First-principles data

## B8 Cr3 Ni1 O24 Ru4 (P1)
DFT-r2SCAN results
remark: the magnetic order is undecided
largest atomic magnetic moment: 2.41 Bohr magnetons
Js: 0.13 T
modulus of the electron spin polarization P(EF): 18 %
E(lowest non-FM order) − E(FM): -20 meV per magnetic atom

## Fe4 Na1 Pt2 (P4_2/mnm), elements: metals
DFT-r2SCAN results
minimum anti-site pair energy: 1.01 eV

## villiaumite (sodium fluoride)
DFT-HSE06 results
computed band gap: 8.63 eV
experimental value: band gap 11.5 eV

## (10-15)-oriented I2 Sb2 V1 surface (P-3m1)
r2SCAN+rVV10 results
surface formation energy: 0.40 J/m^2

## Ca1 Ni4 O8 (R-3m)
r2SCAN+U+rVV10 results
largest atomic magnetic moment: 1.68 Bohr magnetons
Js: 0.00 T
E(lowest non-FM order) − E(FM): -3 meV per magnetic atom

## B3ON2F (P21/c)
DFT-HSE06 results
computed band gap: 6.37 eV

## thallium niobate (TlNbO3) (R3m), ion: O, by: vacancy, directions: 3
r2SCAN (on a learned potential's structures, which DFT didn't relax again where its forces were small, with any size correction from that potential's own relaxations) results
3D percolation barrier for vacancy-mediated O migration: 0.33 eV

## Fe2Si (P-3m1), (0001) surface
DFT-r2SCAN results
F adsorption energy (r2SCAN): -0.94 eV

## molybdenum borocarbide (Mo2BC) (Cmcm)
DFT-PBEsol results
net magnetization: 0.00 μB/atom

## O2 Ti3 (R-3m)
DFT-r2SCAN results
crystal density: 5.20 g/cm^3
cohesive energy of the solid: 6.13 eV per atom
total DOS at the Fermi energy: 0.523 per eV per atom

## NiHf31O64 (Cmm2)
DFT-r2SCAN results
net magnetization: 0.00 μB/atom

## V (Im-3m)
DFT-r2SCAN results
bulk modulus: 194 GPa
experimental value: bulk modulus 158 GPa

## Ca2AlTaO6 (P21/c)
DFT-HSE06 results
computed band gap: 5.87 eV

## Co1 Cu21 Ge3 (Cmcm)
DFT-r2SCAN results
volume per atom: 11.8 Å³ per atom

## In6 Ni2 Ru1 Te1 (Fmm2)
DFT-r2SCAN results
crystal density: 8.53 g/cm^3
cohesive energy of the solid: 3.38 eV per atom
total DOS at the Fermi energy: 0.354 per eV per atom

## Co1 Mn1 Sc1 (P4mm)
DFT-r2SCAN results
volume per atom: 15.6 Å³ per atom

## tungsten dinitride (WN2) (Pa-3)
DFT-r2SCAN results
net magnetization: 0.00 μB/atom

## selenium dioxide (SeO2) (Ama2)
DD-RSH-CAM with spin-orbit coupling results
computed Eg^dir − Eg (DD-RSH-CAM): 0.59 eV

## Ni9As8 (Fm-3m), (210) surface, no spin
r2SCAN+rVV10 results
remark: perhaps lowered by a distortion
surface formation energy: 1.31 J/m^2

## RbSc7Ta2B16O2 (R-3m), pH: 7
a Pourbaix diagram (r2SCAN+rVV10, with tabulated energies of ions and oxides) results
Pourbaix decomposition energy at pH 7 and 1.23 V: 5.89 eV per atom
proportion of atoms other than O and H forming aqueous or gaseous species at 1.23 V and pH 7: 65 %
Pilling–Bedworth ratio for the O-containing solids formed at pH 7 and 1.23 V: 1.0

## CaMnPt6Al2 (I4/mmm)
DFT-r2SCAN results
largest atomic magnetic moment: 4.24 Bohr magnetons
Js: 0.00 T
modulus of the electron spin polarization P(EF): 0.00 %
E(lowest non-FM order) − E(FM): -34 meV per magnetic atom

## MgNiN (P42/mmc)
DFT-r2SCAN results
volume per atom: 11.9 Å³ per atom

## TaW8 (I4/mmm)
DFT-r2SCAN results
volume per atom: 16.1 Å³ per atom

## O6 Se2 Te1 (P2_1/c)
DFT-HSE06 results
computed min. direct gap: 2.98 eV
computed E_gap with SO coupling: 2.78 eV
crystal density: 4.16 g/cm^3
energy above the convex hull of competing phases: 64 meV per atom

## (101)-oriented K1 Li2 S4 V1 surface (I-42m)
DFT-r2SCAN results
surface formation energy: 0.27 J/m^2

## CsRbLiGaAs2 (C2/m)
HSE06+D3 results
computed min. direct gap: 1.95 eV
computed E_gap with SO coupling: 1.65 eV
crystal density: 4.74 g/cm^3
energy above the convex hull of competing phases: 9 meV per atom

## Ge3 O8 Si1 (P-42_1m)
DD-r2SCANH with spin-orbit coupling results
computed band gap: 5.81 eV

## N3 Pr1 W1 (Pnma)
DFT-r2SCAN results
bulk modulus: 254 GPa

## BiAl(BO3)2 (R-3)
DFT-r2SCAN results
net magnetization: 0.00 μB/atom

## Ag2 Te3 Ti1 (C2/m)
r2SCAN+rVV10 results
net magnetization: 0.00 μB/atom

## Au2 La1 Pt3 (R3m)
DFT (LDA) results
volume per atom: 18.0 Å³ per atom

## BeGaSiBN4 (I-4), (103) surface
DFT-r2SCAN results
remark: may be polar
surface formation energy: 2.90 J/m^2